First-principles data

When the rhombohedral AcCsS2 (11-20) surface (R-3m) (4.4 Å film) is calculated with HSEsol, the conduction band minimum below the vacuum level is 1.61 eV.
We ran DFT (r2SCAN) on monoclinic Cd5MgSeTe5 (Pm) and found that its cell length a is 7.914 Å, its lattice parameter b is 4.580 Å and its lattice parameter c is 11.20 Å.
We ran hybrid DFT (HSE06) on Se_Te (site 1 of 3) in tetragonal ordered Mg0.2Zn0.8Te (I-4m2) (1 in 25) and found that its calculated largest energy gap near the Fermi level is 2.264 eV and its calculated E_LUMO − E_HOMO is 2.264 eV.
When Ca2RuCoSn4 (Pm) is calculated with DFT (r2SCAN), the cell length a is 4.256 Å, the lattice parameter b is 7.441 Å, the lattice parameter c is 5.881 Å, the crystal density is 6.838 g/cm³, the average nearest-neighbor distance is 2.755 Å and the avg. distance from Co to its 9 NNs is 2.835 Å.
When tetragonal Al2ZnSe4 (P-42m) is calculated with GW (G0W0@r2SCAN), the calculated largest energy gap near the Fermi level is 3.503 eV and the calculated E_LUMO − E_HOMO is 3.503 eV. When Al2ZnSe4 (I-4) is measured, the band gap is 3.52 eV (13 K, optical energy gap).
We ran PBEsol+DMFT on cubic ordered V6MoSi0.5Ge0.5 (Fm-3) and found that its highest long-lived on-site d-electron moment in the paramagnetic (PM) phase is 0.173 μB, its maximum equal-time d-shell moment is 1.875 μB and its quasiparticle mass enhancement is 1.244.
We ran r2SCAN-L on Sc_Lu in hexagonal Ir3LuB2 (P6/mmm) (1 in 6) and found that its D(E) averaged from about 0.4 eV below to about 0.4 eV above EF is 0.335 states/eV per atom.
We ran hybrid DFT (HSE06) on orthorhombic ZnCo2Hf2 (Immm) and found that its calculated Eg is 0.00 eV.
When the monoclinic In3AsSb2 (010) surface (C2/m) (8.9 Å film) is calculated with hybrid DFT (HSE06), the calculated Eg is 0.00 eV.
When Ta_Cd in wurtz-stannite CdCu2SiS4 (1 in 4) is calculated with DFT (PBEsol), the ΔE_sub is 2.48 eV.
When Si_Al (next to 4 N) in monoclinic Al5N4As (Cm) (1 in 15) is calculated with DFT (PBEsol), the D(E) averaged from about 0.4 eV below to about 0.4 eV above EF is 0.090 states/eV per atom.
We ran r2SCAN+rVV10 on the hexagonal NiRbBr3 (11-20) surface (P63/mmc) (14.5 Å film) (remark: not the ground state; doubtful: it includes the strain energy of another functional's geometry) and found that its surface energy σ is 0.23 J/m².
We ran DFT (r2SCAN) on the tetragonal CuSrSF (100) surface (P4/nmm) (13.6 Å film) and found that its ionization potential (IP) is 3.67 eV.
We ran r2SCAN+D3(BJ) on monoclinic Li2H8AsPC2O6 (P21) and found that its atomic volume is 10.0 Å³ per atom.
We ran DFT (r2SCAN) on triclinic B5P2AsBiSb (P1) and found that its bulk modulus B is 129 GPa.
When V_Sc^× (site 3 of 3) in orthorhombic BiSc5Te4 (Immm) (30-atom cell, from the pure elements) is calculated with hybrid DFT (HSE06) (remark: doubtful: it includes the strain energy of another functional's geometry), the formation enthalpy is -0.48 eV.